DFT-r2SCAN run on cubic Mg₃MnIr₂ (Fd-3m) finished: elastic constant C11 = 185 GPa, elastic constant C12 = 65.0 GPa, elastic constant C44 = 66.1 GPa
DFT-r2SCAN run on rhombohedral LaNiPtZn (R3m) finished: La 5d projected DOS at the Fermi level (states/eV per La atom) = 0.52, La 4f projected DOS at the Fermi level (states/eV per La atom) = 0.063, Ni 3d projected DOS at the Fermi level (states/eV per Ni atom) = 0.47, Pt 5d projected DOS at the Fermi level (states/eV per Pt atom) = 0.18, Zn 3d projected DOS at the Fermi level (states/eV per Zn atom) = 0.015
r²SCAN+rVV10 run on trigonal C₄H₁₂Cl₉NW₃ (P-3m1) finished: average QTAIM charge of N = -1.05 e, average QTAIM charge of H = 0.08 e, average QTAIM charge of W = 1.39 e, average QTAIM charge of C = 0.24 e, average QTAIM charge of Cl = -0.56 e
DFT-r2SCAN run on tetragonal Sr₂MgGa₄Sn₃ (P-4m2) finished: C_abs/V of a small sphere in water (400–700 nm) = 12 μm²/μm³, C_abs/V of a small sphere in water (700–1350 nm) = 4.1 μm²/μm³
DFT-HSE06 run on Mo2NCl7 (P-1) finished: calculated lowest direct bandgap = 1.45 eV
r²SCAN+rVV10 shifted to the HSE06 gap run on triclinic C₁₀H₈N₂O₄S (P-1) finished: lowest photon energy with direct absorption coefficient α_dir ≥ 1 μm⁻¹ = 3.18 eV, calculated energy difference ΔE (absorption onset minus band gap) = 0.03 eV, lowest photon energy with direct absorption coefficient α_dir ≥ 10 μm⁻¹ = 3.42 eV, α_direct at λ = 589 nm = 0.00 per μm, photovoltaic efficiency limit of a 0.5 μm film from direct optical transitions = 2.9 %
DFT-r2SCAN run on orthorhombic Sc₃HfPt₄ (Pmmm) finished: Im ε_inter at ħω = 3 eV = 2.7, Im ε_inter at ħω = 5 eV = 19
r²SCAN+rVV10 run on rhombohedral Ag₃PuCl₆ (R-3) finished: total magnetic moment per atom = 0.50 Bohr magnetons per atom
DFT-r2SCAN run on rhombohedral In₂S₃ (R-3) finished: modulus of rigidity = 26.4 GPa, Young modulus = 69.1 GPa, lateral contraction ratio ν = 0.31, crystallographic density Dx = 4.68 g/cm^3, modulus of hydrostatic compression = 60.1 GPa, universal anisotropy = 0.63 [experiment: In2S3 (I41/amd): bulk modulus 57 GPa (powder, 300 K, synchrotron X-ray diffraction in a diamond anvil cell); In2S3 (β, I41/amd): density 4.63 g/cm³ (300 K)]
DFT-r2SCAN run on orthorhombic Mn₂CoSb (Imm2) finished: calculated E_gap = 0.00 eV
r²SCAN+rVV10 run on rhombohedral CsAuAl₂Br₈ (R-3) finished: centroid of the occupied Br 4p PDOS (E_VBM = 0) = -2.55 eV
r²SCAN+U run on orthorhombic MnFeF₄ (Pnc2) finished: E(VB) − E(VB−1) in the spin channel of the valence-band maximum = 0.96 eV
r²SCAN+rVV10 shifted to the HSE06 gap run on PuBr3-type DyCl₃ (remark: 4f levels left out) finished: lowest photon energy with direct absorption coefficient α_dir ≥ 1 μm⁻¹ = 5.52 eV, calculated energy difference ΔE (absorption onset minus band gap) = 0.72 eV, lowest photon energy with direct absorption coefficient α_dir ≥ 10 μm⁻¹ = 6.06 eV, α_direct at λ = 589 nm = 0.00 per μm, photovoltaic efficiency limit of a 0.5 μm film from direct optical transitions = 0.0 %
DFT-r2SCAN run on tetragonal LaSc₅Al₄ (P4/mmm) finished: unscreened Drude ħω_p = 3.00 eV, smallest eigenvalue of the unscreened plasma frequency tensor = 2.40 eV, energy of the lowest-lying plasmon = 13.46 eV, localized surface plasmon resonance quality factor −ε1/ε2 at 633 nm = 0.18, percentage of solar radiation absorbed by an opaque slab = 40 %, T_vis of a 10 nm film = 19 %
DFT-r2SCAN run on trigonal LiBaGaF₆ (P312) finished: average QTAIM charge of Li = 0.92 e, average QTAIM charge of Ba = 1.77 e, average QTAIM charge of Ga = 2.19 e, average QTAIM charge of F = -0.81 e
DFT-HSE06 run on orthorhombic Pt₂Cu₃Au₃ (Immm) finished: calculated E_gap = 0.00 eV
DFT-r2SCAN run on Tl4Sc3US8 (R-3m) finished: cell volume per atom = 24.4 Å3/atom
r²SCAN+rVV10 run on triclinic Hg₂Tl₆Te₃ (P-1) finished: DOS at EF with SOC = 0.11 per eV per atom
r²SCAN+rVV10 run on tetragonal BaAl₂Te₄ (P4/nbm) finished: pressure derivative of the band gap = -75.2 meV/GPa, calculated change in band gap per unit volumetric strain = 1.94 eV, calculated rate of change of the minimum vertical gap with the natural logarithm of volume = 1.94 eV, modulus of hydrostatic compression = 25.8 GPa
r²SCAN+rVV10 run on rhombohedral Rb₃Tl₃PbCl₈ (R-3m) finished: calculated direct band gap with SOC = 3.57 eV
DFT-HSE06 run on wurtz-stannite Li₂CdGeO₄ finished: calculated E_gap = 4.18 eV
r²SCAN+rVV10 run on rhombohedral KTl₂YBr₆ (R3) finished: K 3p electron count per atom (filled states) = 6.0, centroid of the occupied K 3p PDOS (E_VBM = 0) = -11.96 eV, Tl 6s electron count per atom (filled states) = 2.0, centroid of the occupied Tl 6s PDOS (E_VBM = 0) = -3.17 eV, Tl 6p electron count per atom (filled states) = 0.7, Y 4d electron count per atom (filled states) = 1.7
r²SCAN+U run on triclinic Li₃FeHP₂O₈ (P-1) finished: average atomic basin volume of lithium from Bader analysis = 3.2 Å³, average atomic basin volume of iron from Bader analysis = 9.7 Å³, average atomic basin volume of hydrogen from Bader analysis = 1.0 Å³, average atomic basin volume of phosphorus from Bader analysis = 2.8 Å³, average atomic basin volume of oxygen from Bader analysis = 14.5 Å³
DFT-r2SCAN run on orthorhombic HfBe (Cmcm) finished: elastic constant C44 = 105 GPa, elastic constant C55 = 103 GPa, elastic constant C66 = 76.2 GPa
DFT-r2SCAN run on monoclinic Rh₆Pt (C2/m) finished: worst-axis ρ0λ = 4.43 ×10⁻¹⁶ Ω m²
DFT-r2SCAN run on Tm4Ir7Ge6 (Im-3m) finished: average atomic basin volume of thulium from Bader analysis = 13.4 Å³, average atomic basin volume of iridium from Bader analysis = 19.8 Å³, average atomic basin volume of germanium from Bader analysis = 15.5 Å³
DFT-HSE06 run on triclinic C₂₈H₃₄Cl₄Cu₂N₄O₂ (P1) finished: magnitude of the largest Cu magnetic moment within atomic spheres = 0.69 μ_B
DFT-r2SCAN run on hexagonal BaLa₂Si₆ (P6/mmm) finished: average atomic basin volume of barium from Bader analysis = 24.7 Å³, average atomic basin volume of lanthanum from Bader analysis = 23.6 Å³, average atomic basin volume of silicon from Bader analysis = 22.2 Å³
DFT-r2SCAN run on orthorhombic Sc₄AsSe₃ (Cmmm) finished: bulk modulus = 86 GPa
DFT-r2SCAN run on orthorhombic Sr₂IrZn₃ (Fmmm) finished: optical reflectivity R at 450 nm = 52 %, optical reflectivity R at 550 nm = 47 %, optical reflectivity R at 633 nm = 48 %, optical reflectivity R at 650 nm = 50 %
DFT-r2SCAN run on orthorhombic CaPd₃Al₅ (Cmcm) finished: bandwidth of hyperbolic dispersion = 0.00 eV, average interband ε₂ between 800 and 2500 nm = 42
DFT-r2SCAN run on tetragonal BaMgInSn₂ (I-4m2) finished: Im ε_inter at ħω = 3 eV = 16, Im ε_inter at ħω = 5 eV = 4.5